| formula | symmetry | system | method | remark | result | experiment |
|---|---|---|---|---|---|---|
| Pt8Ge | I4/mmm | (100) surface, 16.5 Å film | GGA-PBEsol | - | E_vac − E_F 5.18 eV | - |
| HfMoSi4 | P4/mmm | - | GGA-PBEsol | - | atomic volume 14.5 Å^3/atom | - |
| α-Sn | Fd-3m | Co substituting for Sn, 1 in 32 | HSE06 | doubtful: it includes the strain energy of another functional's geometry | ΔE_sub 1.62 eV | - |
| Mg2Ga5 | I4/mmm | neutral vacancy on the Mg sublattice, 28-atom cell, Mg-rich | optPBE-vdW | doubtful: it includes the strain energy of another functional's geometry | defect formation energy 0.63 eV | - |
| Rb2PbTe2 | Ibam | neutral vacancy on the Rb sublattice, 30-atom cell | HSE06 | - | computed largest energy gap near the Fermi level 1.669 eV; computed ε(lowest unoccupied) − ε(highest occupied) 0.239 eV; net magnetic moment of the simulation cell (spin only) 1 μ_B; max. atomic spin moment m_s 0.147 μ_B | - |
| chalcopyrite ZnSnAs2 | I-42d | Ge substituting for As, 1 in 16 | r²SCAN | - | computed ε(lowest unoccupied) − ε(highest occupied) 0.000 eV | - |
| Al2S3 | R-3c | - | r²SCAN | - | atomic volume 17.2 Å^3/atom | - |
| RhPd14Ag | Amm2 | - | r²SCAN | doubtful | D(E) averaged from about 0.4 eV below to about 0.4 eV above E_F 1.266 states/eV per atom; spin polarization around the Fermi energy -35.67 % | - |
| ordered Hf0.5Ti1.5CN | R-3m | - | r2SCAN+D3(BJ) | - | D(E) averaged from about 0.4 eV below to about 0.4 eV above E_F 0.311 states/eV per atom | - |
| YSc2In3N6 | Pmm2 | neutral In vacancy (site 3 of 3), 24-atom cell | LDA | doubtful | net magnetic moment of the simulation cell (spin only) 0.162 μ_B; max. atomic spin moment m_s 0.022 μ_B | - |
| Mn16SiGe | C2/m | - | optB88-vdW | doubtful: it includes the strain energy of another functional's geometry | formation energy -0.05 eV per atom | - |
| Pb2SnS2Se | P1 | Cl atom occupying a Se lattice site (next to 3 Pb and 3 Sn), 1 in 6 | SCAN+rVV10 | doubtful: it includes the strain energy of another functional's geometry | ΔE_sub -0.30 eV | - |
| BaCa6Mg2 | P4/mmm | neutral vacancy on the Mg sublattice, 36-atom cell, from the pure elements | GGA-PBEsol | - | defect formation energy 0.28 eV | - |
| SnSi11 | P31m | neutral Si vacancy (site 5 of 5), 36-atom cell | HSE06 | doubtful | net magnetic moment of the simulation cell (spin only) 0.500 μ_B; max. atomic spin moment m_s 0.147 μ_B | - |
| HfTiSi4 | Pmma | neutral Si vacancy (site 1 of 4), 48-atom cell | r²SCAN | - | average outward displacement of the defect's nearest neighbors -0.066 Å; largest displacement of a host atom 0.357 Å | - |
| Ag2Cu3Al2 | P3m1 | In atom occupying an Al lattice site (site 3 of 4), 6.25% In | GGA-PBEsol | - | D(E) averaged from about 0.4 eV below to about 0.4 eV above E_F 0.257 states/eV per atom | - |
| FePt4Ni4 | I4/mmm | - | MACE-MPA-0 (machine-learned potential) | - | lowest optical-branch frequency at the BZ center (negative for an imaginary mode) 86.93 cm⁻¹ | - |
| Zr10Ga3Bi3 | P-62m | - | r²SCAN | - | formation energy -0.54 eV per atom | - |
| TlSnBr3 | Cmcm | Cl atom occupying a Br lattice site (4-fold site), 1 in 18 | r2SCAN+rVV10 | - | ΔE_sub -0.31 eV | - |
| Ag6Al | - | (101) slab, about 9 Å thick ({771} on the underlying cubic axes) | GAM | doubtful | D(E) averaged from about 0.2 eV below to about 0.2 eV above E_F 0.306 states/eV per atom | - |
| ordered CdS0.4Se0.4Te0.2 | P1 | neutral Cu interstitial, 30-atom cell, from the pure elements | GGA-PBEsol | - | defect formation energy 1.69 eV | - |
| YMoN3(001) slab | C2/c | 8.6 Å film | N12 | - | electron affinity (EA) 4.00 eV | - |
| CaIrO3(110) slab | Cmcm | 12.1 Å film | HSE06 | doubtful | computed band gap 0.65 eV | bulk CaIrO3 (post-perovskite, Cmcm): band gap = 0.34 eV (resistivity) |
| BaGa2Si2(110) slab | Cmcm | 11.9 Å film | r2SCAN+SOC | - | E_vac − E_F 2.98 eV | - |
| Au2Ga5(001) slab | C2/c | 4.9 Å film | GGA-PBEsol | - | γ_surf 0.67 J m⁻² | - |
| Fe6PdNi5(010) slab | Cmmm | 5.3 Å film | r²SCAN | - | E_vac − E_F 4.66 eV | - |
| Sr2NbO4 | I4/mmm | Zr atom occupying a Nb lattice site, 1 in 5 | r2SCAN+rVV10 | - | D(E) averaged from about 0.4 eV below to about 0.4 eV above E_F 0.295 states/eV per atom | - |
| BaTl2Cr2O8 | R-3m | - | r²SCAN | - | unit-cell edge length a 5.758 Å; unit-cell edge length c 22.20 Å | - |
| BaAu2O2 | I4_1/amd | neutral vacancy on the Au sublattice, 30-atom cell, from the pure elements | r2SCAN+SOC | - | defect formation energy 0.62 eV | - |
| KNa2P | - | (110) slab, about 8 Å thick (on the ordered crystal's own axes), with Li for the outermost Na | LDA | - | ionisation energy 2.84 eV | - |
| NbS3-I | P-1 | Bi substituting for Nb (site 1 of 2), 1 in 8 | r²SCAN | doubtful: it includes the strain energy of another functional's geometry | ΔE_sub 3.56 eV | - |
| ordered Sn0.25Ge0.75(11-20) slab | R-3 | 5.2 Å film | r2SCAN+SOC | - | computed band gap 0.00 eV | - |